SCAN+rVV10 run on Cd4Sn3S3Se4 (R3m, rhombohedral) (remark: doubtful: it includes the strain energy of another functional's geometry) finished: E_f = -0.52 eV/atom
HSE06 hybrid DFT run on UGe2 (Cmmm, orthorhombic), biaxially strained by +4.5% in the (100) plane, cell otherwise fixed finished: net spin moment = 0.64 Bohr magnetons per atom; vs expt.: unstrained UGe2 (Cmmm): net moment 0.467 μB/atom (roughly, by magnetisation measurements)
PET-OMAD-S (machine-learned potential) run on InCuAu2 (I4/mmm, tetragonal) finished: V/N = 16.6 Å³/atom
MS1 run on CdSnMg2Se4 (C2/m, monoclinic) (remark: doubtful: it includes the strain energy of another functional's geometry) finished: E_f = -0.82 eV/atom